First-principles data

At the DFT (r2SCAN) level, YHfP2 (R-3m) shows a lattice constant a of 3.827 Å, a lattice constant c of 18.97 Å, a density of 6.820 g/cm³, a mean distance to the nearest neighbour of 2.683 Å and a shortest distance between two atoms of 2.648 Å.
At the hybrid DFT (HSE06) level, lead on the indium site (Pb<sub>In</sub>) (site 1 of 3) in In<sub>3</sub>GaAl<sub>3</sub>P<sub>7</sub> (Imm2) (1 in every 6 substituted) shows a calculated widest gap near the Fermi level of 0.964 eV and a calculated gap between filled and empty levels of 0.000 eV.
In experiments on TiPd (Pm-3m), the volume is 16.08 Å³/atom (diffraction). According to r2SCAN+rVV10, TiPd (P4/mmm) has a volume of 15.1 Å³ per atom.
According to PET-OMat-S (machine-learned potential), ScGa<sub>2</sub>N<sub>3</sub> (Cmc2<sub>1</sub>) has a formation energy of -0.88 eV per atom.
According to rMS-RPBEl, Sr2IrGaO6 (C2/m) has a magnetic moment of 0.20 μB per atom.
According to r2SCAN+rVV10, platinum on the palladium site (Pt<sub>Pd</sub>) (4-fold site) in Pd<sub>3</sub>Te<sub>4</sub> (I4<sub>1</sub>/amd) (1 in every 12 substituted) has a density of states within about 0.4 eV of the Fermi level of 0.524 states/eV per atom.
At the hybrid DFT (HSE06) level, tetragonal Cs2IrCl4Br2 (100) (No. 139) (slab thickness = 3.7 Å) shows a largest spin moment on one atom of 0.673 μB.
According to v2-sregTM, the (100) surface of LaPdGeP (P4/nmm) (12.5 Å film) has a work function of 3.82 eV.
According to optB86b-vdW, Y<sub>2</sub>ZnMnO<sub>6</sub> (C2/m) has a largest spin moment on one atom of 2.670 μB.
According to mBEEF, a neutral titanium-on-copper antisite defect (Ti<sub>Cu</sub>) in CuTiO<sub>3</sub> (P-1) (pure-element reservoirs, 30-atom supercell) (remark: doubtful: it includes the strain energy of another functional's geometry) has a formation energy of -5.47 eV.
At the DFT-PBEsol level, LaAg<sub>8</sub>Te<sub>6</sub> (R-3) shows a bulk modulus of 33 GPa.
According to DFT (r2SCAN), KInSe (110) (Cmcm) (slab thickness = 11.8 Å) has an electron affinity of 3.71 eV.
According to DFT (r2SCAN), substitutional gold (Au<sub>In</sub>) in In (I4/mmm) (1 in every 32 substituted) has a substitution energy of -0.05 eV.
According to DFT-PBEsol, Ge substituting for Ga in Ti10Ga6C (P-31m) (1 in 18) has a substitution energy of -0.83 eV.
At the DFT-PBEsol level, zinc on the silicon site (Zn<sub>Si</sub>) in B20 TcSi (1 in every 16 substituted) shows a substitution energy of 1.75 eV.
According to rVV10, gallium on the tin site (Ga<sub>Sn</sub>) in TlSnCl<sub>3</sub> (R-3) (1 in every 6 substituted) has a net spin moment of the cell of 1 μB and a largest spin moment on one atom of 0.331 μB.